First-principles data

## 8H-ZnS (space group P63mc), P substituting for S (site 3 of 4), 12.5% P
rSCAN results
calculated maximum bandgap in the neighbourhood of the Fermi energy: 1.506 eV
calculated electronic gap between occupied and empty levels: 0.000 eV
experimental value: undoped ZnS (8H, P63mc): band gap = 3.83 eV

## βII-Li₃VO₄, neutral antisite lithium on the vanadium sublattice, 32-atom simulation cell
hybrid DFT (HSE06) results
calculated maximum bandgap in the neighbourhood of the Fermi energy: 3.769 eV
calculated electronic gap between occupied and empty levels: 3.769 eV
experimental value: undoped Li3VO4 (Pmn21): optical gap = 3.87 eV (single crystal, UV-visible transmission edge)

## Sc2TiSiO7 (space group Cm), neutral Sc vacancy, 33-atom cell
PBE0 results
calculated maximum bandgap in the neighbourhood of the Fermi energy: 3.083 eV
calculated electronic gap between occupied and empty levels: 1.917 eV
total spin moment m_s of the cell: 3 μ_B
highest spin moment of any atom: 0.515 μ_B

## CoNiTi₂O₆ (space group #146), neutral antisite cobalt on the titanium sublattice (site 1 of 2), 40-atom simulation cell
DFT (PBEsol) results
remark: not the ground state
calculated maximum bandgap in the neighbourhood of the Fermi energy: 0.203 eV
calculated electronic gap between occupied and empty levels: 0.000 eV

## Sc₂InN₃ (space group #164), silicon substituting for indium, biaxial ε_∥ = +3% in (0001) ({111} in cubic indices), 1/4 substitution
DFT (r2SCAN) results
calculated maximum bandgap in the neighbourhood of the Fermi energy: 1.146 eV
calculated electronic gap between occupied and empty levels: 0.000 eV

## SbBr₃ (space group #148)
PBE+D3(BJ) results
calculated maximum bandgap in the neighbourhood of the Fermi energy: 2.297 eV
calculated electronic gap between occupied and empty levels: 2.297 eV

## Hf2ZrTiO8 (space group P-4m2)
HSEsol results
calculated maximum bandgap in the neighbourhood of the Fermi energy: 3.696 eV
calculated electronic gap between occupied and empty levels: 3.696 eV

## MgPbC₂N₄ (space group #12), neutral missing carbon atom, 32-atom simulation cell
hybrid DFT (HSE06) results
calculated maximum bandgap in the neighbourhood of the Fermi energy: 1.063 eV
calculated electronic gap between occupied and empty levels: 0.000 eV

## Ba₂ZrSnO₆ (space group #225), aluminum substituting for tin, 1 in every 4 substituted
r²SCAN+D3(BJ)-ATM results
calculated maximum bandgap in the neighbourhood of the Fermi energy: 4.726 eV
calculated electronic gap between occupied and empty levels: 0.000 eV
experimental value: undoped BaZr0.5Sn0.5O3 (alloy, Pm-3m): band gap = 4.2 eV (UV-vis diffuse reflectance at room temperature)

## AgCl (space group #71), neutral missing chlorine atom, +3% biaxial strain in the (110) plane, 32-atom supercell
DFT (PBE) results
calculated maximum bandgap in the neighbourhood of the Fermi energy: 1.412 eV
calculated electronic gap between occupied and empty levels: 0.000 eV
experimental value: undoped AgCl (Fm-3m): band gap = 3.25 eV (0 K, indirect)

## Na₂MoO₄ (space group #141), tungsten substituting for molybdenum, 1 in every 4 substituted
B3LYP results
calculated maximum bandgap in the neighbourhood of the Fermi energy: 6.267 eV
calculated electronic gap between occupied and empty levels: 6.267 eV
experimental value: undoped Na2MoO4 (Fd-3m): optical gap = 4.57 eV (absorption edge from [F(R)hv]^2 plot, UV-Vis diffuse reflectance)

## CsRbKCrF6 (space group F-43m), neutral Cs-on-Rb antisite, 40-atom cell
DFT (PBE) results
calculated maximum bandgap in the neighbourhood of the Fermi energy: 2.674 eV
calculated electronic gap between occupied and empty levels: 2.674 eV

## KCl
HSE06@PBE results
calculated maximum bandgap in the neighbourhood of the Fermi energy: 6.591 eV
calculated electronic gap between occupied and empty levels: 6.591 eV
experimental value: band gap = 8.4 eV (direct)

## CaRh2O4 (space group Fd-3m), F substituting for O, 6.25% F
HSE06@PBE results
calculated maximum bandgap in the neighbourhood of the Fermi energy: 1.161 eV
calculated electronic gap between occupied and empty levels: 1.161 eV
total spin moment m_s of the cell: 1 μ_B
highest spin moment of any atom: 0.306 μ_B

## Si5GeN8 (space group Cc), B substituting for Si (site 2 of 5), 1 in 10
DFT (PBEsol) results
remark: doubtful: the moment doesn't fit the electron count, so bands are partly filled on this k-mesh
calculated maximum bandgap in the neighbourhood of the Fermi energy: 4.243 eV
calculated electronic gap between occupied and empty levels: 0.000 eV

## NbOI₂ (space group #1), neutral missing niobium atom, 32-atom simulation cell
r²SCAN0 results
remark: doubtful
calculated maximum bandgap in the neighbourhood of the Fermi energy: 2.044 eV
experimental value: NbOI2 (C2): optical gap = 1.74 eV (nanostructure, 100 nm, optical absorption)

## Ba₂ZrHfO₆ (space group #123), neutral antisite zirconium on the barium sublattice, 30-atom simulation cell
revPBE results
remark: doubtful: the moment doesn't fit the electron count, so bands are partly filled on this k-mesh
calculated maximum bandgap in the neighbourhood of the Fermi energy: 2.981 eV
calculated electronic gap between occupied and empty levels: 0.000 eV

## InGaO₃ (space group #194)
DFT (PBEsol) results
calculated maximum bandgap in the neighbourhood of the Fermi energy: 1.204 eV
calculated electronic gap between occupied and empty levels: 1.204 eV
experimental value: InGaO3 (β-Ga2O3 type, C2/m): band gap = 3.3 eV (approximate)

## NaScO₂ (space group #141), zirconium substituting for scandium, 1 in every 8 substituted
DFT (PBEsol) results
calculated maximum bandgap in the neighbourhood of the Fermi energy: 3.436 eV
calculated electronic gap between occupied and empty levels: 0.000 eV

## matlockite-type SrFCl (space group #129), tellurium substituting for chlorine, 1 in every 8 substituted
DFT (PBEsol) results
calculated maximum bandgap in the neighbourhood of the Fermi energy: 3.874 eV
calculated electronic gap between occupied and empty levels: 0.000 eV

## Mg₂Cd₂SeTe₃ (space group #5)
HSE06@PBE results
calculated maximum bandgap in the neighbourhood of the Fermi energy: 2.141 eV
calculated electronic gap between occupied and empty levels: 2.141 eV

## Zn₂SnSiO₆ (space group #14)
PBE0@PBE results
calculated maximum bandgap in the neighbourhood of the Fermi energy: 4.759 eV
calculated electronic gap between occupied and empty levels: 4.759 eV

## O3-NaCoO₂ (space group #166), neutral interstitial oxygen, 28-atom simulation cell
r²SCANh results
calculated maximum bandgap in the neighbourhood of the Fermi energy: 3.234 eV
calculated electronic gap between occupied and empty levels: 3.234 eV

## Ge2Si5 (space group Imma), C substituting for Ge, 12.5% C
DFT (r2SCAN) results
calculated maximum bandgap in the neighbourhood of the Fermi energy: 0.660 eV
calculated electronic gap between occupied and empty levels: 0.660 eV